Simulation summary

| Formula | Symmetry | System | Functional | Result | measured |
|---|---|---|---|---|---|
| Fe2Co3Ni3 | Pmmm | +1.5% biaxial strain in the (001) plane | PBE | maximum distance from Ni to its first-shell neighbors 2.534 angstrom; relative change in the (001) interplanar spacing -1.683 % | - |
| beta-HgS | F-43m | - | r²SCAN+D3(BJ) | V/N 25.8 A^3/atom | volume 25.05 Å³/atom (diffraction) |
| Sr2TiNbO6 | P4/mmm | -3% biaxial strain in the (001) plane, other dimensions held | PBE | average nearest-neighbor distance 2.104 angstrom; shortest center-to-vertex distance in the Ti coordination polyhedron 1.943 angstrom; maximum distance from Ti to its first-shell neighbors 1.987 angstrom | - |
| CuInP2Se6 | - | 2D sheet | PBEsol | ionization potential (IP) 5.04 eV | - |
| Na4TeO5 | P-1 | - | PBEsol | computed VBM–CBM gap 2.10 eV | - |
| CdCoF4 | Cmmm | spins alternating (001) planes | rSCAN | magnetic moment per atom 0.00 μ_B/atom | - |
| CuCd5O6 | P31m | - | revTPSS | maximum spin magnetic moment on a single atom 0.611 μ_B | - |
| YCuOS | Pmm2 | +0.8% biaxial strain in the (001) plane | PBEsol | energy difference ΔE with respect to the unstrained lattice 0.991 meV per atom | - |
| ordered Hf0.5Zr0.5O2 | C2/m | +0.5% biaxial strain in the (010) plane | PBE | V/N 11.1 A^3/atom | - |
| TaNb2WC4 | Pmm2 | +3% biaxial strain in the (001) plane | PBE | DOS within ~0.2 eV of EF 0.682 states/eV per atom | - |
| Pb7S5Te2 | C2/m | +1.5% uniaxial strain along [010] | r²SCAN+rVV10 | computed VBM–CBM gap 0.50 eV | - |
| MgSn2SSe2 | P-3m1 | - | PBE | C44 35.82 GPa; Poisson's ratio (Hill) 0.281; polycrystalline longitudinal sound velocity 4.256 km s⁻¹; isotropic aggregate VS 2.347 km s⁻¹; Debye temperature ΘD from the average sound velocity 267.1 K | - |